First-principles data

Task: estimate the r2SCAN meta-GGA result for LaPt6B2 (R-3m).
Answer: mean atomic volume 15.8 Å³/atom

Q: What does HSE06+D3 give for ErAgTe2 (P-42_1m)?
A: The mean atomic volume is 27.2 Å³/atom.

Task: estimate the r2SCAN meta-GGA result for LaPrMn4Si4 (P4/mmm).
Answer: mean atomic volume 18.3 Å³/atom

Q: What does r2SCAN meta-GGA give for Na2Zn2Si2O7 (C222_1)?
A: The mean atomic volume is 12.3 Å³/atom.

Q: What does r2SCAN meta-GGA give for LaNi2Sn2 (P4/nmm)?
A: The mean atomic volume is 20.3 Å³/atom.

Task: estimate the r2SCAN meta-GGA result for NaAu3O4 (Pm-3n).
Answer: mean atomic volume 13.0 Å³/atom

Task: estimate the r2SCAN meta-GGA result for stannite Cu2ZnGeSe4 (I-42m).
Answer: mean atomic volume 21.8 Å³/atom
When it is measured, the volume is 21.73 Å³/atom (diffraction).

Task: estimate the r2SCAN meta-GGA result for Li2CaI4 (P4_122).
Answer: mean atomic volume 35.3 Å³/atom

Task: estimate the r2SCAN0 result for NaBaAs3O9·3H2O (P-1).
Answer: mean atomic volume 12.9 Å³/atom

Q: What does r2SCAN meta-GGA give for Ta2CrOs (Fm-3m)?
A: The mean atomic volume is 15.3 Å³/atom.

Task: estimate the HSE06+D3 result for Cd2ZnSe3 (Cmc21).
Answer: mean atomic volume 25.7 Å³/atom

Task: estimate the r2SCAN meta-GGA result for RhPt5 (P4/mmm) (no spin).
Answer: mean atomic volume 15.0 Å³/atom

Q: What does r2SCAN meta-GGA give for C4H4N8 (P2_1/c)?
A: The mean atomic volume is 10.5 Å³/atom.
Experimentally, C4H4N8 (P21/c) has a volume of 10.18 Å³/atom (100 K, diffraction).

Q: What does r2SCAN meta-GGA give for Hf3Ir2In3 (P-62m)?
A: The mean atomic volume is 19.7 Å³/atom.

Q: What does r2SCAN meta-GGA give for K2Mg2Si2O7 (P-31m)?
A: The mean atomic volume is 11.3 Å³/atom.

Q: What does r2SCAN meta-GGA give for Li5TlCl8 (Cmmm)?
A: The mean atomic volume is 20.2 Å³/atom.

Q: What does r2SCAN meta-GGA give for W2Mn3Si (P6_3/mmc)?
A: The mean atomic volume is 12.7 Å³/atom.

Task: estimate the r2SCAN+U result for olivine LiNiPO4.
Answer: mean atomic volume 9.8 Å³/atom
Experimentally, it has a volume of 9.81 Å³/atom (diffraction).

Q: What does r2SCAN meta-GGA give for Y3Pt (Pnma) (no spin)?
A: The mean atomic volume is 27.9 Å³/atom.

Q: What does r2SCAN+U give for Ge2Mo2O7 (C2/m)?
A: The mean atomic volume is 12.8 Å³/atom.

Task: estimate the r2SCAN meta-GGA result for BaLa2H7 (I4/mmm).
Answer: mean atomic volume 14.9 Å³/atom

Task: estimate the r2SCAN meta-GGA result for MgOsO4 (Cmmm).
Answer: mean atomic volume 10.8 Å³/atom

Task: estimate the HSE06 hybrid DFT result for Ba3Ti4O9 (R-3m).
Answer: mean atomic volume 13.4 Å³/atom

Task: estimate the HSE06 hybrid DFT result for double perovskite La2MgSnO6.
Answer: mean atomic volume 12.9 Å³/atom